{"compound": "Y2Cr2C3", "space_group": "C2/m", "system": "-2% biaxial strain in the (001) plane", "method": "r2SCAN meta-GGA", "volume [Å³/atom]": 13.1}
{"compound": "stillwellite-type PbBPO5", "system": "+1.2% biaxial strain in the (10-10) plane", "method": "r2SCAN meta-GGA", "onset of strong absorption (10 per μm) [eV]": 5.467, "reflectance at 589 nm [%]": 9.340, "refractive index at 589 nm": 1.880, "extinction coefficient at 589 nm": 0.000, "refractive index at 193 nm": 2.382, "extinction coefficient at 193 nm": 0.479}
{"compound": "tetragonal Mn2Fe3Pt2Ni3", "space_group": "P4/mmm", "method": "DFT (PBEsol)", "remark": "doubtful", "density of states within about 0.2 eV of the Fermi level [states/eV per atom]": 0.832, "spin polarisation near the Fermi level [%]": -5.10, "shear modulus (Hill average) [GPa]": 91.27, "Young's modulus (Hill average) [GPa]": 234.7, "elastic constant C11 [GPa]": 314.0, "elastic constant C12 [GPa]": 62.52}
{"compound": "cubic Nb6FePd", "space_group": "Pm-3", "method": "PET-OMat-S (machine-learned potential)", "bulk modulus [GPa]": 187}
{"compound": "CsRbK4Br6", "space_group": "C2/m", "method": "HSE12", "calculated smallest direct gap [eV]": 5.798}
{"compound": "triclinic C10H8ClP3", "space_group": "P-1", "method": "DFT-LDA", "mean electron mass [m_e]": 2.30}
{"compound": "rhombohedral InGa6P4As3", "space_group": "R3m", "method": "PET-OMat-S (machine-learned potential)", "volume [Å³/atom]": 22.9}
{"compound": "monoclinic BaCa3Ge4O12", "space_group": "Pm", "method": "LC-ωPBE", "calculated band gap [eV]": 8.58}
{"compound": "Mo4Ru3Ni3", "space_group": "P3m1", "method": "DFT (PBEsol)", "density of states within about 0.2 eV of the Fermi level [states/eV per atom]": 1.234}
{"compound": "tetragonal TiCo4Al3", "space_group": "I4/mmm", "method": "DFT (PBEsol)", "net moment [μB/atom]": 0.11}
{"compound": "AuSnBi", "space_group": "P-43m", "method": "PET-OMat-S (machine-learned potential)", "volume [Å³/atom]": 27.7}
{"compound": "T-phase BiFeO3", "method": "rSCAN", "calculated band gap [eV]": 1.66}
{"compound": "hexagonal Sc2SnN", "space_group": "P63/mmc", "method": "DFT (PBEsol)", "bulk modulus [GPa]": 117}
{"compound": "tetragonal InAl4N2As3", "space_group": "I-4m2", "method": "vdW-DF3-opt2", "density of states within about 0.2 eV of the Fermi level [states/eV per atom]": 0.123}
{"compound": "cubic CoLi7", "space_group": "Fm-3m", "method": "PET-OMat-S (machine-learned potential)", "remark": "not the ground state", "energy of formation [eV/atom]": 0.18}
{"compound": "orthorhombic BaSrHgP2", "space_group": "Cmc21", "method": "r2SCAN meta-GGA", "energy of formation [eV/atom]": -1.02}
{"compound": "Cs2MgSi", "space_group": "Cmcm", "method": "PBEsol+D3(BJ)", "remark": "doubtful: the gap is so narrow that the bands may be inverted", "hole mass (harmonic mean over directions) [m_e]": 0.741}
{"compound": "orthorhombic MgIrSn2", "space_group": "Cmcm", "method": "HSE06 hybrid DFT", "remark": "doubtful: it includes the strain energy of another functional's geometry", "energy of formation [eV/atom]": -0.43}
{"compound": "orthorhombic Pb4SSe2Te", "space_group": "F222", "system": "+3% biaxial strain in the (110) plane", "method": "DFT (PBEsol)", "remark": "doubtful: it relaxed to a cell whose proportions differ from the given one's by over 8%", "calculated band gap [eV]": 0.00}
{"compound": "perovskite CdSnO3", "method": "BLYP", "calculated band gap [eV]": 0.89, "experimental value": "band gap = 3.0 eV (powder)"}
{"compound": "cubic LiNi3C", "space_group": "Pm-3m", "method": "DFT (PBEsol)", "remark": "without LO-TO splitting", "top optical phonon [cm-1]": 654}
{"compound": "hexagonal Y3Co2In4", "space_group": "P-6", "method": "AM05", "remark": "doubtful: it includes the strain energy of another functional's geometry", "energy of formation [eV/atom]": -0.39}
{"compound": "orthorhombic TaCoIrNi", "space_group": "Pmmm", "method": "DFT-LDA", "density of states within about 0.2 eV of the Fermi level [states/eV per atom]": 0.733, "mean Fermi velocity [10⁵ m/s]": 2.672, "spin polarisation near the Fermi level [%]": -27.57, "shear modulus (Hill average) [GPa]": 152.0, "Young's modulus (Hill average) [GPa]": 390.7, "largest spin moment on one atom [μB]": 0.396}
{"compound": "monoclinic C2H8MgN2O4S2", "space_group": "P21/c", "system": "at 8 GPa", "method": "SevenNet-l3i5+D3(BJ) (machine-learned potential)", "volume [Å³/atom]": 8.7, "experimental value": "C2H8MgN2O4S2 (P21/c) at ambient pressure: volume = 12.83 Å³/atom (diffraction)"}
{"compound": "LaBiAl2O6", "space_group": "P4/mmm", "method": "r2SCAN+rVV10", "remark": "doubtful", "hole mass (harmonic mean over directions) [m_e]": 1.218}
{"compound": "orthorhombic BaYAgSe3", "space_group": "Cmcm", "method": "r2SCAN meta-GGA", "lattice constant a [Å]": 4.274, "lattice constant b [Å]": 14.22, "lattice constant c [Å]": 10.75, "density [g/cm³]": 5.808, "mean distance to the nearest neighbour [Å]": 2.772, "experimental value": "a = 4.239, b = 14.03, c = 10.636 Å (diffraction, on the paper's own axes)"}
{"compound": "In3Al2N4As", "space_group": "Imm2", "system": "+0.8% biaxial strain in the (001) plane", "method": "r2SCAN meta-GGA", "longest distance from In to its first shell of neighbours [Å]": 2.209, "strain normal to the (001) plane [%]": -1.022}
{"compound": "tetragonal KNaCdSnS4", "space_group": "I-4", "method": "PET-OMat-S (machine-learned potential)", "lowest optical phonon at the zone centre (negative if imaginary) [cm⁻¹]": 65.29}
{"compound": "B2 RuAl", "method": "LAK", "density of states within about 0.2 eV of the Fermi level [states/eV per atom]": 0.774, "mean Fermi velocity [10⁵ m/s]": 5.698}
{"compound": "tetragonal CrMoO6", "space_group": "P4/mmm", "system": "at 5 GPa", "method": "r2SCAN+rVV10", "density of states within about 0.2 eV of the Fermi level [states/eV per atom]": 0.438}
{"compound": "rhombohedral CrNbO3", "space_group": "R-3", "method": "PBEsol+DMFT", "calculated band gap [eV]": 0.00}
{"compound": "tetragonal Mg2Hg3Te5", "space_group": "I-4m2", "method": "TASK", "onset of strong absorption (10 per μm) [eV]": 2.101, "reflectance at 589 nm [%]": 27.59, "refractive index at 589 nm": 3.134, "extinction coefficient at 589 nm": 0.472, "refractive index at 193 nm": 2.830, "extinction coefficient at 193 nm": 1.573}